| Crystal | Symmetry | Case | Method | Remark | Result | lab value |
|---|---|---|---|---|---|---|
| K2LiP | R3m | - | WC | - | calculated band gap 0.0 eV | - |
| AuCu3-type LaPb3 | - | - | r2SCAN | - | volume 30 Å³ per atom | volume 29.52 Å³/atom (diffraction) |
| Ba2In2O5 | P4/mmm, #123 | - | optB88-vdW | - | calculated smallest direct gap 0.850 eV | Ba2In2O5 (Ima2): optical gap 2.94 eV (at an unstated temperature, by diffuse reflectance spectroscopy, on a polycrystal) |
| SrPbSO6 | P312, #149 | - | HSE06 | - | mean electron mass 0.46 electron masses | - |
| Ta3In | P4/mmm, #123 | biaxially strained by +1.2% in the (100) plane | PET-MAD-S 1.6 (machine-learned potential) | - | volume 19 Å³ per atom | - |
| Zn2SnSiO6 | R3 | +2.4% biaxial strain in the (11-20) plane | r2SCAN | - | energy relative to the unstrained cell 12.82 meV/atom; mean in-plane stress, positive in tension 8.440 GPa | - |
| GaAlB2N4 | Cm, #8 | - | PBEsol | - | lowest optical phonon at the zone centre (negative if imaginary) 197.1 cm⁻¹; mean electronic relative permittivity 5.210; long-wavelength refractive index (mean over directions) 2.283 | - |
| ordered Mg0.125Zn0.875O | P3m1, #156 | - | DD-r²SCANH | - | calculated smallest direct gap 3.813 eV | - |
| W3Pt6Co2Cu | Cmmm, #65 | - | EAM (force field) | - | shear modulus (Hill average) 49.03 GPa; Young's modulus (Hill average) 135.9 GPa; highest zone-centre vibration of the computed cell 212.7 cm⁻¹; energy of mixing from WPt2Cu and WPt2Co in the P4/mmm structure 0.727 meV/atom; Poisson's ratio (Hill average) 0.386; longitudinal speed of sound in a polycrystal 3.831 km/s | - |
| Co2NiSn3 | C2/m, #12 | keeping the Co2NiAl3 lattice | HISS+SOC | - | calculated band gap 0.0 eV | - |
| chalcopyrite CuInSe2 | I-42d, #122 | at 1 gigapascals | r²SCANh | - | calculated smallest direct gap 0.673 eV | CuInSe2 (chalcopyrite, I-42d) at ambient pressure: band gap 1.02 eV (300 K) |
| InGaAl2N4 | R-3m, #166 | - | RS-DDH | - | calculated band gap 3.5 eV | - |
| TiO3 | P63/mmc, #194 | - | MN15-L | - | calculated band gap 0.0 eV | - |
| ZrIn2Si | I4/mmm | - | SCAN+rVV10 | - | density of states within about 0.2 eV of the Fermi level 0.491 states/eV per atom; mean Fermi velocity 5.627 10⁵ m/s | - |
| 2H-VTe2 | - | - | HSEsol | - | net moment 0.3 μB per atom | - |
| SrAg2Zn2 | I4/mmm, #139 | - | PET-MAD-S 1.6 (machine-learned potential) | - | energy of formation -0.2 eV per atom | - |
| Zr2Au | I4/mcm | - | PBEsol | - | density of states within about 0.2 eV of the Fermi level 1.206 states/eV per atom; Drude plasma energy (mean over directions) 3.716 eV; Drude plasma energy (in the basal plane) 3.462 eV; Drude plasma energy (along c) 4.180 eV; resistivity times mean free path, ρλ (mean over directions) 10.74 10⁻¹⁶ Ω m²; resistivity times mean free path, ρλ (in the basal plane) 13.02 10⁻¹⁶ Ω m² | - |
| FeIr5 | Cmmm, #65 | uniaxially strained by +1.2% along [100] | PBEsol | - | net moment 0.0 μB per atom | - |
| TiMoGe | Pmm2 | - | SevenNet-0 (machine-learned potential) | - | energy of formation -0.5 eV per atom | - |
| ZnPd2Cu | Fm-3m, #225 | biaxially strained by -0.8% in the (110) plane | CHGNet 0.3.0 (machine-learned potential) | - | volume 14 Å³ per atom | - |
| In2Al3P2Sb3 | R3m, #160 | at 0.5 gigapascals | PET-OMat-S (machine-learned potential) | without LO-TO splitting | top optical phonon 421 cm⁻¹ | - |
| PdAuZn | Cm, #8 | biaxially strained by -1.5% in the (001) plane | r2SCAN | - | longest distance from Zn to its first shell of neighbours 3.028 Å; strain normal to the (001) plane 1.827 % | - |
| zinc-blende SrO | - | - | r2SCAN | - | density 3.952 g/cm³; mean distance to the nearest neighbour 2.418 Å; lattice constant a 5.584 Å; shortest distance from Sr to another atom 2.418 Å | SrO (rock-salt, Fm-3m): density 5.1 g/cm³ |
| HgCN2 | P21/c, #14 | - | rVV10 | - | volume 16 Å³ per atom | volume 15.25 Å³/atom (diffraction) |
| MgBeZn2Te4 | R3m, #160 | biaxially strained by -1.6% in the (10-10) plane | PBEsol | - | energy relative to the unstrained cell 4.007 meV/atom; mean in-plane stress, positive in tension -1.468 GPa | - |
| NaLiSe | P4/nmm, #129 | - | vdW-DF-cx | - | volume 21 Å³ per atom | - |
| BaRh2GaAs | I4mm, #107 | +1% equibiaxial strain in (100), other strain components zero | PBEsol | - | lowest optical phonon at the zone centre (negative if imaginary) 89.87 cm⁻¹ | - |
| ScHf3Ti2 | Amm2, #38 | - | r²SCAN+SOC | - | density of states within about 0.4 eV of the Fermi level 0.905 states/eV per atom; energy of mixing from ScTi5 and ScHf5 in the P-62m structure 27.31 meV/atom | - |
| La4SeS3Po2 | Cm, #8 | - | PBEsol | - | density 6.240 g/cm³; mean distance to the nearest neighbour 2.942 Å; lattice constant a 17.70 Å; lattice constant b 4.741 Å; lattice constant c 8.230 Å; β of the conventional cell 117.7 ° | - |
| zinc-blende CdSe | - | uniaxially strained by -1.5% along [111] | PBEsol | - | volume 28 Å³ per atom | unstrained CdSe (P63mc): volume 28.05 Å³/atom (diffraction) |
| Hg2Be4S3Se3 | P3m1, #156 | - | HISS+SOC | - | volume 19 Å³ per atom | - |
| TaWInC | P-6m2, #187 | - | r2SCAN | - | resistivity from phonons at 300 K (in the basal plane) 26.83 μΩ cm; resistivity from phonons at 300 K (along c) 151.3 μΩ cm; electron-phonon coupling constant λ 0.690; electrons' mean free path at 300 K 3.825 nm | - |